Calculated properties

Within DFT (PBEsol), Ga₂NP [P3m1, No. 156] is found to have a volume of 15.5 Å³/atom.
ZrNi₄Zn [F4̄3m, No. 216] was studied in DFT (PBEsol), where its volume equals 12.4 Å³/atom.
rutile titanium dioxide [P4₂/mnm, No. 136] (under biaxial strain of -3% in the (110) plane) was studied in DFT (LDA), where its volume equals 9.6 Å³/atom. In the lab, unstrained TiO2 (P42/mnm) shows a volume of 10.41 Å³/atom (diffraction).
WC-type tungsten mononitride was studied in DFT (r2SCAN), where its volume equals 10.2 Å³/atom. Experimentally, it has a volume of 10.23 Å³/atom (diffraction).
Within DFT (PBEsol), W₅Mo₃ [R32, No. 155] is found to have a volume of 15.8 Å³/atom.
Ta₂Se₈I [I422, No. 97] (under biaxial strain of +1.6% in the (001) plane) was studied in DFT (PBEsol), where its volume equals 27.1 Å³/atom.
Mo₂Pt₄NiSi₅ [Pm, No. 6] (-2% strain applied along the [001] axis) was studied in DFT (r2SCAN), where its volume equals 14.6 Å³/atom.
Within DFT (PBEsol), MgHgIn₄S₈ [F4̄3m, No. 216] (under biaxial strain of +4.5% in the (110) plane) is found to have a volume of 23.8 Å³/atom.
Hg₂Zn₅S₆Se [R3m, No. 160] was studied in MACE-MPA-0 (machine-learned potential), where its volume equals 22.4 Å³/atom.
Pd2Te2SeS [P3m1] (P3m1 order with 50% unlike pairs) was studied in PBE+D3(BJ), where its volume equals 20.5 Å³/atom.
Zn₂ZrTiO₆ [C2/m, No. 12] was studied in DFT (PBE), where its volume equals 12.8 Å³/atom.
Within DFT (PBEsol), ThCu2Ge2 [I4/mmm] is found to have a volume of 17.1 Å³/atom.
Sc2InN3 [I4/mmm] was studied in DFT (r2SCAN), where its volume equals 11.9 Å³/atom.
Pb₃Ge₂Si [P3m1, No. 156] (1 GPa) was studied in DFT (PBE), where its volume equals 31.8 Å³/atom.
Sn₃Si [P3m1, No. 156] was studied in PBE+D3, where its volume equals 32.1 Å³/atom.
MoReSe₄ [P6̄m2, No. 187] was studied in rev-vdW-DF2, where its volume equals 20.3 Å³/atom.
Within DFT (LDA), GaAl₂N₂Sb [P3m1, No. 156] is found to have a volume of 15.0 Å³/atom.
AlB₃N₄ [Pmm2, No. 25] (1 GPa) was studied in CHGNet 0.3.0+D3(BJ) (machine-learned potential), where its volume equals 9.6 Å³/atom.
Within Stillinger-Weber (force field), CdZn₂SeTe₂ [Cm, No. 8] is found to have a volume of 28.1 Å³/atom.
Within PBEsol+SOC, SnGe₃ [P4̄m2, No. 115] (under biaxial strain of +2% in the (110) plane) is found to have a volume of 26.5 Å³/atom.
Within LAK, Sr₂RuHfO₆ [P4/mmm, No. 123] (8 GPa) is found to have a volume of 12.8 Å³/atom.
GeSc₂Se₂Te₂ [I4̄m2, No. 119] was studied in DFT (PBEsol), where its volume equals 25.6 Å³/atom.
Within PET-OMat-S (machine-learned potential), GdBi2O4I [P4/mmm] is found to have a volume of 19.3 Å³/atom. In experiments on GdBi2O4I (P4/mmm), the volume is 18.45 Å³/atom (diffraction).
Y₂GeSiO₇ [Pm, No. 6] was studied in MACE-MPA-0 (machine-learned potential), where its volume equals 13.8 Å³/atom.
GeSi₂N₄ [Pm, No. 6] (+3% strain applied along the [010] axis) was studied in DFT (PBEsol), where its volume equals 11.3 Å³/atom.
RuFeSi₄ [P4/mmm, No. 123] was studied in DFT (PBE), where its volume equals 13.9 Å³/atom.
Within rVV10, molysite (ferric chloride) (remark: not the ground state) is found to have a volume of 23.2 Å³/atom. In the lab, it shows a volume of 23.04 Å³/atom (diffraction).
B1 rubidium fluoride was studied in DFT (PBE), where its volume equals 23.7 Å³/atom. Experimentally, RbF (Fm-3m) has a volume of 22.43 Å³/atom (diffraction).
Within CHGNet 0.3.0 (machine-learned potential), NaLi₂CuTiSe₄ [P4̄2m, No. 111] (2 GPa) is found to have a volume of 23.4 Å³/atom.
Ga4Te2SeS [P3m1] (P3m1 order with 0% unlike pairs) was studied in PET-MAD-S 1.6+D3(BJ) (machine-learned potential), where its volume equals 26.5 Å³/atom.
Within revPBE, rock-salt titanium carbide is found to have a volume of 10.3 Å³/atom. In experiments on it, the volume is 10.13 Å³/atom (diffraction).
Within CHGNet 0.3.0 (machine-learned potential), Ca₃Hf₃Cd₂C₂ [P4̄m2, No. 115] (under biaxial strain of +1.5% in the (001) plane) is found to have a volume of 21.6 Å³/atom.